First-principles data

With optB86b-vdW, we obtain for SbCl5·H2O (space group P1, No. 1) a computed Eg of 2.28 eV.

Calculations on FeO2 (space group Pa-3, No. 205) with r²SCAN+U yield a V/N of 9.7 A^3/atom. When FeO2 (P1) is measured, the volume is 14.21 Å³/atom (diffraction).

Calculations on F4Na4NiO (space group Cm, No. 8) with r²SCAN+U yield an E_f of -2.55 eV/atom.

With DFT (r2SCAN), we obtain for BaCuLaO5Tl (space group Aem2, No. 39) a maximum local magnetic moment of 0.50 μ_B, a saturation magnetisation μ_0M_s of 0.00 T and an energy of the lowest non-ferromagnetic order relative to the ferromagnetic state of -76.7 meV per magnetic atom.

With r²SCAN+U, we obtain for Cr5Lu7O18 (space group P21/m, No. 11) a V/N of 11.0 A^3/atom.

Calculations on Pt2SiY (space group Cmcm, No. 63) with DFT (r2SCAN) yield a V/N of 18.5 A^3/atom.

With PBE0, we obtain for F6NaRb2Tl (space group Fm-3m, No. 225) a V/N of 17.5 A^3/atom.

With DFT (r2SCAN), we obtain for KY(CO3)2 (space group C2/c) a crystallographic density Dx of 3.17 g/cm^3 and a cohesive energy of the solid of 6.05 eV/atom.

With r²SCAN+U, we obtain for F2Mn (space group P-3m1, No. 164) a maximum local magnetic moment of 4.31 μ_B, a saturation magnetisation μ_0M_s of 0.75 T and an energy of the lowest non-ferromagnetic order relative to the ferromagnetic state of -13 meV per magnetic atom. In the lab, F2Mn (rutile, P42/mnm) shows an ordered moment of 5 μB (for Mn).

Calculations on MnO (space group P42/mnm, No. 136) with r²SCAN+U yield an E_f of -1.93 eV/atom. Experiment gives MnO (manganosite, Fm-3m) a formation enthalpy of -92 kcal/mol, or -1.99 eV/atom (298 K).

Calculations on O4Ra2Si (space group C2/m, No. 12) with DFT (r2SCAN) yield a crystallographic density Dx of 7.37 g/cm^3 and a cohesive energy of the solid of 5.80 eV/atom.

Calculations on Cs3F5LiNa (space group Cm, No. 8) with DD-r²SCANH with spin-orbit coupling yield an Eg^dir − Eg (DD-r2SCANH) of 0.00 eV.

With r²SCAN+U, we obtain for Mn3O2F6 (space group C2/m) an E_f of -2.46 eV/atom.

With HSEsol, we obtain for BiBr3O3Sr3 (space group Pmm2, No. 25) a computed minimum direct band gap of 3.48 eV, a crystallographic density Dx of 5.26 g/cm^3 and a ΔE vs. competing phases of 206 meV per atom.

With hybrid DFT (HSE06), we obtain for LaS6Y3 (space group P21/m, No. 11) a computed Eg of 1.88 eV.

With DFT-PBE, we obtain for ClI5Pb3 (space group P2/m, No. 10) a V/N of 60.2 A^3/atom.

Calculations on Li7Np2N6 (space group Cmmm) with DFT (r2SCAN) yield an E_f of -0.95 eV/atom.

Calculations on Cs2Se (space group Fm-3m, No. 225) with hybrid DFT (HSE06) yield a computed minimum direct band gap of 3.17 eV and a crystallographic density Dx of 3.80 g/cm^3. In the lab, Cs2Se (phase not stated) shows a density of 4.39 g/cm³ (pycnometric).

With DFT (r2SCAN), we obtain for MgO4S (space group I-4, No. 82) a magnetic moment per atom of 0.00 μB/atom.

With r²SCAN+U, we obtain for Cr2O3 (space group Pn-3m, No. 224) a magnetic moment per atom of 0.00 μB/atom.

Calculations on BeMoN4Zn2 (space group Pmn21, No. 31) with hybrid DFT (HSE06) yield a V/N of 10.9 A^3/atom.

With DFT (r2SCAN), we obtain for AlNi2Zn (space group P4/mmm, No. 123) a shear modulus G of 56 GPa and a Young's modulus of 151 GPa.

With the learned potential PET-MAD, at its own relaxed structure and not DFT's, we obtain for BaCuSb2 (space group I4/mmm, No. 139) a MLFF-relaxed volume of 28.84 A^3/atom, an E_form (relaxed and evaluated with an ML potential) of -0.642 eV/atom and an energy above hull (E_hull) from relaxation with only a machine learning interatomic potential of 42 meV per atom.

With DFT-PBE, we obtain for LaSe2Tl (space group R-3m, No. 166) a magnetic moment per atom of 0.00 μB/atom.

Calculations on BaHgGe2Se6 (space group P1) with r²SCAN+rVV10 yield a V/N of 27.6 A^3/atom.

Calculations on LiPN2 (space group Pna21) with DFT (r2SCAN) yield a shear modulus G of 113 GPa and a Young's modulus of 268 GPa.

Calculations on MnTiN2 (space group P63mc) with DFT (r2SCAN) yield a magnetic moment per atom of 0.00 μB/atom.

Calculations on ZrMnAs2 (space group I-42d) with DFT (r2SCAN) yield a maximum local magnetic moment of 4.14 μ_B, a saturation magnetisation μ_0M_s of 0.00 T and an energy of the lowest non-ferromagnetic order relative to the ferromagnetic state of -74 meV per magnetic atom.

With DFT-PBE, we obtain for AsSc2 (space group I4/mmm, No. 139) an E_f of -0.95 eV/atom.

Calculations on Au3Ba4CsSb2 (space group R3m, No. 160) with r²SCAN+rVV10 yield a crystallographic density Dx of 7.22 g/cm^3, a ΔE vs. competing phases of 93 meV per atom and a cohesive energy of the solid of 3.56 eV/atom.

With PBEsol+DMFT at 600 K, we obtain for BaMnO2 (space group P3121, No. 152) (double counting: following, kelvin: 600) a magnetic-ion contribution to the states at the poorer edge of the DMFT gap (0 if there is no gap or a wide band sets it) of 8 % and a mean persistent Mn moment (DMFT) of 4.7 μ_B.

With r²SCAN+U, we obtain for CrCs2CuF6 (space group Fm-3m, No. 225) a crystallographic density Dx of 5.25 g/cm^3.